DFT results

## In2ThBr6 [C2/c]
r²SCAN+rVV10 results
heat of formation: -1.43 eV/atom

## CaRh3B2 [P6/mmm], at 600 K
r2SCAN meta-GGA results
median heat-carrier MFP: 12 nm
median group speed of heat-conducting phonon modes: 3.2 km/s
κ-weighted median phonon relaxation time: 4.4 ps

## Ba3B2S6 [C2/c]
r²SCAN+rVV10 results
heat of formation: -1.68 eV/atom

## ZnAl2Te2Se2 [P1]
r²SCAN+rVV10 and r²SCAN results
remark: signs depend on the cell's orientation
piezoelectric constant d11: -0.5 pC/N
piezoelectric constant d12: 0.1 pC/N
piezoelectric constant d13: -0.2 pC/N
piezoelectric constant d14: 2.0 pC/N
piezoelectric constant d15: -0.5 pC/N
piezoelectric constant d16: 0.1 pC/N

## rutile GeO2 [P42/mnm]
r2SCAN meta-GGA results
average linear thermal expansion coefficient at 100 K: 1.4 ppm/K
average linear thermal expansion coefficient at 200 K: 3.8 ppm/K
average linear thermal expansion coefficient at 300 K: 5.3 ppm/K
average linear thermal expansion coefficient at 400 K: 6.2 ppm/K
average linear thermal expansion coefficient at 500 K: 6.8 ppm/K
average linear thermal expansion coefficient at 700 K: 7.3 ppm/K
lab value: linear thermal expansion coefficient 4.51 10⁻⁶/K (tetragonal, 300 K, directional average)

## VMoO5 [Cm]
r²SCAN+U results
volume per atom: 12.1 Å³/atom
lab value: VMoO5 (P4/n): volume 13.30 Å³/atom (diffraction)

## KLiBeF4 [P63]
r2SCAN meta-GGA results
maximum polar-mode LO frequency ω_LO: 905 cm⁻¹

## TiS [P-6m2]
r2SCAN meta-GGA results
wavenumber of the most intense Raman band: 377 cm⁻¹

## Ba2Ni5Ge4 [C2/m]
r2SCAN meta-GGA results
superconducting gap Δ: 0.24 meV
relative spread of the superconducting gap: 76 %
London magnetic penetration depth: 84 nm
coherence length: 180 nm
phonon-enhanced Sommerfeld coefficient: 24 mJ/(K² mol of formula units)
DOS at E_F summed over both spin channels: 0.57 per eV per atom

## CdP2 [I4122]
r2SCAN meta-GGA results
Cd c-axis RMS displacement at 298 K: 0.097 Å
rms vibrational amplitude of cadmium in a direction perpendicular to c at 298 K: 0.129 Å
P c-axis RMS displacement at 298 K: 0.087 Å
rms vibrational amplitude of phosphorus in a direction perpendicular to c at 298 K: 0.093 Å

## CsClO4 [Pnma]
r2SCAN meta-GGA results
average on-site IFC (Cs): 31 N/m
average on-site IFC (Cl): 1319 N/m
average on-site IFC (O): 342 N/m

## SnP2Se3S3 [R3]
r²SCAN+rVV10 and r²SCAN results
second-order elastic constant C11: 80.0 GPa
second-order elastic constant C12: 18.6 GPa
second-order elastic constant C13: 2.4 GPa
second-order elastic constant C33: 30.4 GPa
second-order elastic constant C44: 6.8 GPa
second-order elastic constant C14: -0.4 GPa